Computed values

According to BEEF-vdW, VNbGe4 (C2/m) has a volume of 16 Å3/atom.
At the PET-OMat-S (machine-learned potential) level, PbOsTaLi (No. 216) shows a volume of 17 Å3/atom.
According to PET-MAD-S 1.6+D3(BJ) (machine-learned potential), ordered Al$_{0.5}$Ga$_{0.5}$Te$_{0.25}$Se$_{0.5}$S$_{0.25}$ (No. 6) has a volume of 26 Å3/atom.
According to r2SCAN meta-GGA, AgKH$_3$ (No. 139) has a volume of 14 Å3/atom.
According to DFT (PBEsol), Al$_3$P$_2$As (No. 44) (under biaxial strain of +1.5% in the (100) plane) has a volume of 22 Å3/atom.
According to vdW-DF-cx, Ca3CoC4 (C2/m) (+1% biaxial strain in the (100) plane) has a volume of 15 Å3/atom.
According to mBEEF, TiSiO4 (I41/a) has a volume of 9 Å3/atom.
At the PET-OMat-S+D3(BJ) (machine-learned potential) level, Sb2O3 (P21/c) shows a volume of 16 Å3/atom. In the lab, Sb2O3 (Fd-3m) shows a volume of 17.10 Å³/atom (diffraction).
According to r2SCAN meta-GGA, ordered Cd$_{0.2}$Hg$_{0.8}$Se (No. 44) has a volume of 29 Å3/atom.
At the r2SCAN meta-GGA level, RhScTe (No. 216) shows a volume of 21 Å3/atom.
At the DFT-LDA level, rhombohedral BaTiO3 (R3m) (-1.6% biaxial strain in the (11-20) plane) shows a volume of 12 Å3/atom. In the lab, unstrained BaTiO3 (R3m) shows a volume of 12.84 Å³/atom (diffraction).
At the PET-OMat-S (machine-learned potential) level, beta-Si3N4 (P63/m) (-2% uniaxial strain along [0001]) shows a volume of 10 Å3/atom. Experiment gives unstrained Si3N4 (P63/m) a volume of 10.40 Å³/atom (295 K, diffraction).
According to HSE06 hybrid DFT, TiAg3 (P63/mmc) (remark: doubtful) has a volume of 18 Å3/atom.
According to PET-OMat-S (machine-learned potential), ZrMg$_2$N$_2$ (No. 164) (-3% [0001] uniaxial strain) has a volume of 14 Å3/atom.
At the DFT-LDA level, InAl3PSb3 (R3m) shows a volume of 28 Å3/atom.
At the SCAN level, aluminum diboride (No. 191) (+2.4% [11$\bar{2}$0] uniaxial strain) shows a volume of 9 Å3/atom.
According to DFT (PBEsol), KAgSe (P4/nmm) has a volume of 25 Å3/atom. In experiments on KAgSe (P4/nmm), the volume is 25.84 Å³/atom (diffraction).
According to DFT (PBEsol), AlCdAgSe$_3$ (No. 8) has a volume of 25 Å3/atom.
According to PET-MAD-S 1.6 (machine-learned potential), MoLa$_6$O$_{12}$ (No. 148) (at a pressure of 6 GPa) has a volume of 15 Å3/atom.
According to PET-OMAD-S (machine-learned potential), ordered GeS$_{0.6}$Se$_{0.4}$ (No. 12) has a volume of 20 Å3/atom.
According to DFT-LDA, silver aluminium selenide (No. 115) has a volume of 24 Å3/atom. As measured, AgAlSe2 (I-42d) has a volume of 23.83 Å³/atom (diffraction).
At the r2SCAN+SOC level, Mo$_5$W (No. 65) shows a volume of 16 Å3/atom.
According to PET-OMat-S+D3(BJ) (machine-learned potential), zinc-blende magnesium selenide has a volume of 26 Å3/atom.
At the PET-OMat-S (machine-learned potential) level, SrLaAgCu (F-43m) shows a volume of 27 Å3/atom.
According to r2SCAN meta-GGA, PtMoZr$_2$ (No. 225) has a volume of 18 Å3/atom.
According to r2SCAN meta-GGA, NiAgCu2 (P2/m) has a volume of 13 Å3/atom.
At the r2SCAN meta-GGA level, BiK$_3$F$_6$ (No. 146) shows a volume of 20 Å3/atom.
At the DFT (PBEsol) level, AuAg$_3$Ca$_4$As$_4$ (No. 44) shows a volume of 22 Å3/atom.
According to r2SCAN meta-GGA, GaScIn2N4 (Cm) (+2% biaxial strain in the (100) plane) has a volume of 12 Å3/atom.
At the DFT (PBEsol) level, GaRhRuZr (No. 216) shows a volume of 15 Å3/atom.
According to SCAN, WSiC2 (P63mc) has a volume of 12 Å3/atom.
According to r2SCAN-L, Si$_5$C (No. 44) has a volume of 16 Å3/atom.